Calculated properties

According to DFT-PBE, ordered Ba0.5Ca0.5RuO3 (No. 123) has a degree of spin polarisation around EF of 1.65 % and a maximum spin magnetic moment on a single atom of 1.138 μ_B.

At the MS2 level, Ga2Ge2O7 (No. 227) shows a calculated VBM–CBM gap of 0.84 eV.

According to MACE-MPA-0 (machine-learned potential), ordered NiIn0.5Al0.5 (No. 123) has an elastic tensor component C44 of 85.36 GPa, an isotropic Poisson ratio (VRH) of 0.353, a polycrystalline P-wave velocity of 5.186 km s⁻¹, a polycrystalline shear wave velocity of 2.471 km s⁻¹ and a Debye temperature ΘD from the average sound velocity of 344.1 K.

According to DFT-r2SCAN, ZnSiSb2 (No. 123) (remark: doubtful) has a mean carrier speed at the Fermi energy of 11.08 10⁵ m/s.

According to DFT-PBEsol, ordered Al0.5Ga0.5P0.5As0.25Sb0.25 (No. 8) (-1.5% biaxial strain in the (100) plane) has a maximum distance from As to its first-shell neighbors of 2.473 Å and a lattice strain Δd/d0 of the (100) planes of 0.782 %.

According to DFT-PBE, NaCrTeS4 (P2/m) (-1.5% uniaxial strain along [010]) has a length of lattice vector a of 6.437 Å, a lattice parameter b of 3.639 Å, a c of 7.289 Å, a crystallographic density Dx of 3.312 g/cm3, an average distance from each atom to its closest neighbor of 2.528 Å and a shortest S–X distance (X in the first shell) of 2.438 Å.

At the DFT-PBEsol level, TaTiSi (No. 153) shows a formation energy of -0.46 eV per atom.

According to DFT-PBEsol, cuprous oxide (No. 224) has a directionally averaged hole effective mass (harmonic mean) of 0.346 m_0. Experimentally, it has a hole mass of 0.56 m_e.

According to SCAN, Mo4S5Se3 (P3m1) (+2.4% biaxial strain in the (0001) plane) (remark: doubtful: the gap is so narrow that the bands may be inverted) has a directionally averaged hole effective mass (harmonic mean) of 0.736 m_0.

According to DFT-PBE, indium nitride has a crystallographic density Dx of 6.647 g/cm3, an average distance from each atom to its closest neighbor of 2.184 Å, a length of lattice vector a of 3.583 Å, a c of 5.790 Å and a ⟨d⟩ from the In site to its 4 NNs of 2.187 Å. In experiments on it, the density is 6.88 g/cm³ (hexagonal, 298 K) and a = 3.53 Å (300 K).

According to AM05, K2Te (Fm-3m) (+2.25% shear strain between [001] and [110]) (remark: doubtful) has a directionally averaged hole effective mass (harmonic mean) of 2.485 m_0.

At the DFT-PBE level, a sheet of GeBiSbTe4 (-2% biaxial strain in its plane) shows a ΔE vs. the undeformed cell of 6.141 meV/atom and an avg. in-plane σ2D (tension > 0) of -2.230 N/m.

According to DFT-PBEsol, Sr3TiMoO7 (No. 107) (+3% biaxial strain in the (100) plane) has a density of states within about 0.4 eV of the Fermi energy of 0.232 states/eV per atom.

At the PBE+U level, Na2Cr2SnO6 (No. 12) shows a formation energy of -2.21 eV per atom.

According to PBE+D3(BJ), HfSnP2Cl2 (No. 6) (on the lattice of HfSnP2Br2) has an average distance from each atom to its closest neighbor of 2.523 Å and a mean radius of the first coordination shell around the chlorine site of 2.578 Å.

According to MACE-MPA-0 (machine-learned potential), Mn2FeCo3Ni6 (Pmm2) (+0.8% biaxial strain in the (001) plane) has an average volume per atom of 11.4 Å³/atom.

According to DFT-PBE, ordered Ga0.8Al0.2As0.8Sb0.2 (No. 44) (-3.6% uniaxial strain along [001], other dimensions held) has a ΔE vs. the undeformed cell of 9.636 meV/atom and a uniaxial normal stress (compression negative) of -3.463 GPa.

According to HSE06@PBE, ordered Cd0.5Hg0.5S (No. 156) has a calculated VBM–CBM gap of 1.14 eV.

At the DFT-PBE level, L21 Co2FeAl (+1.5% uniaxial strain along [001]) shows a mean carrier speed at the Fermi energy of 6.349 10⁵ m/s, a maximum spin magnetic moment on a single atom of 2.744 μ_B, a ΔE vs. the undeformed cell of 1.059 meV/atom and a uniaxial normal stress (compression negative) of 2.220 GPa. As measured, CoFe0.5Al0.5 (Pm-3m) has an ordered moment of 2.68 μB (film, 10 nm, for Fe, 300 K, XMCD sum rules).

At the rev-vdW-DF2 level, AlBN2 (No. 59) shows a length of lattice vector a of 2.768 Å, a lattice parameter b of 5.426 Å, a c of 5.052 Å, a crystallographic density Dx of 2.880 g/cm3 and an average distance from each atom to its closest neighbor of 1.556 Å.

According to DFT-r2SCAN, Cs2Co3HfF12 (No. 166) has a maximum spin magnetic moment on a single atom of 2.760 μ_B.

According to SevenNet-0 (machine-learned potential), Hf3Co3Ge2Si (No. 174) has an average volume per atom of 15.0 Å³/atom.

According to PET-MAD-S 1.6 (machine-learned potential), tetragonal silicon disulfide (No. 122) (remark: doubtful: it includes the strain energy of another functional's geometry) has a formation energy of -0.76 eV per atom. In the lab, SiS2 (Ibam) shows a formation enthalpy of -250 kJ/mol (298 K, thermochemical tables).

At the DFT-PBE level, Ti2CdPb (Pmmm) (+1.5% biaxial strain in the (001) plane, other dimensions held) shows a calculated VBM–CBM gap of 0.00 eV.

According to optB86b-vdW, CSi3 (No. 160) (-1.2% biaxial strain in the (0001) plane) has a density of states within about 0.2 eV of the Fermi energy of 0.204 states/eV per atom and a mean carrier speed at the Fermi energy of 7.148 10⁵ m/s.

At the DFT (LDA) level, Sc3In2N5 (Immm) (at 10 GPa) shows a calculated VBM–CBM gap of 0.85 eV.

At the MACE-MPA-0 (machine-learned potential) level, PtLiSi (No. 216) (+1% biaxial strain in the (001) plane) shows an average volume per atom of 15.7 Å³/atom.

According to DFT-r2SCAN, barium monoferrite (BaFe2S4) (I4/m) (+1.6% biaxial strain in the (001) plane) (remark: doubtful) has a directionally averaged hole effective mass (harmonic mean) of 2.374 m_0.

According to CHGNet 0.3.0+D3(BJ) (machine-learned potential), Bi2Te3 (R-3m) (-0.5% biaxial strain in the (0001) plane) has a ΔE vs. the undeformed cell of 0.152 meV/atom and a mean in-plane stress (negative in compression) of -0.149 GPa.

At the PET-OMat-S (machine-learned potential) level, SnSi5C6 (No. 5) (at 20 GPa) shows an average volume per atom of 10.4 Å³/atom.

At the DFT-PBE level, Ge2Bi2Te5 (No. 8) shows an average volume per atom of 33.8 Å³/atom.

According to DFT (LDA), platinum ditelluride (No. 164) (remark: without LO-TO splitting) has a top zone-centre optical mode of 172 cm⁻¹.